{"formula": "SrAg2GeSe4", "sg": "I222, No. 23", "xc": "r2SCAN+rVV10", "heat of formation [eV/atom]": -0.8}
{"formula": "α-MgSO4(011) surface", "xc": "DFT-r2SCAN", "surface energy σ [J m⁻²]": 0.6}
{"formula": "Hf4AlN2(130) surface", "sg": "Cmcm, No. 63", "xc": "RPBE", "CO adsorption energy (RPBE) [eV]": -2.068}
{"formula": "Ba2CuO3(001) surface", "sg": "Immm, No. 71", "xc": "r2SCAN+rVV10", "surface energy σ [J m⁻²]": 0.6}
{"formula": "Ba2NiUO6", "sg": "Fm-3m, No. 225", "case": "Mn_i defect", "xc": "r2SCAN+U", "remark": "with the framework broken", "Mn binding energy (one added atom) [eV]": -1.94}
{"formula": "K2LiFeO3", "sg": "Cmme, No. 67", "xc": "r2SCAN+U", "net spin moment [μB/atom]": 0.0}
{"formula": "Ni5(TeO3)4Cl2", "sg": "C2/c, No. 15", "xc": "r2SCAN+U+rVV10", "bulk modulus B_0 [GPa]": 49}
{"formula": "Fe3Co3Si2", "sg": "R3m, No. 160", "case": "V_Fe⁰ defect, at the Fe-rich extreme", "xc": "DFT-r2SCAN", "ΔE_f [eV]": 1.0}
{"formula": "Ta4Ru", "sg": "R-3m, No. 166", "xc": "DFT-r2SCAN", "net spin moment [μB/atom]": 0.0}
{"formula": "TbPtSn", "sg": "P-62m, No. 189", "xc": "DFT-r2SCAN", "calculated density [g/cm³]": 12.06, "energy relative to competing phases [meV atom⁻¹]": -146, "DOS(E_F) [per eV per atom]": 0.29}
{"formula": "InGaTe3", "sg": "Cc", "xc": "DFT-r2SCAN", "volume [A^3/atom]": 35}
{"formula": "CuTi16Sn3O40", "sg": "P1, No. 1", "xc": "HSEsol", "calculated density [g/cm³]": 4.86, "energy relative to competing phases [meV atom⁻¹]": 71}
{"formula": "PON", "sg": "I212121", "xc": "DFT-r2SCAN", "net spin moment [μB/atom]": 0.0}
{"formula": "ordered Sr0.8Ca0.2O", "sg": "C2/m, No. 12", "xc": "DFT-r2SCAN", "volume [A^3/atom]": 16}
{"formula": "ZrW2O8", "sg": "P213", "xc": "DFT-HSE06", "computed direct band gap [eV]": 5.27, "expt.": "band gap 4.0 eV"}
{"formula": "Nb3AlC2", "sg": "P6_3/mmc, No. 194", "xc": "DFT-r2SCAN", "calculated density [g/cm³]": 6.79, "energy relative to competing phases [meV atom⁻¹]": -1, "E_coh per atom [eV/atom]": 6.99, "DOS(E_F) [per eV per atom]": 0.24}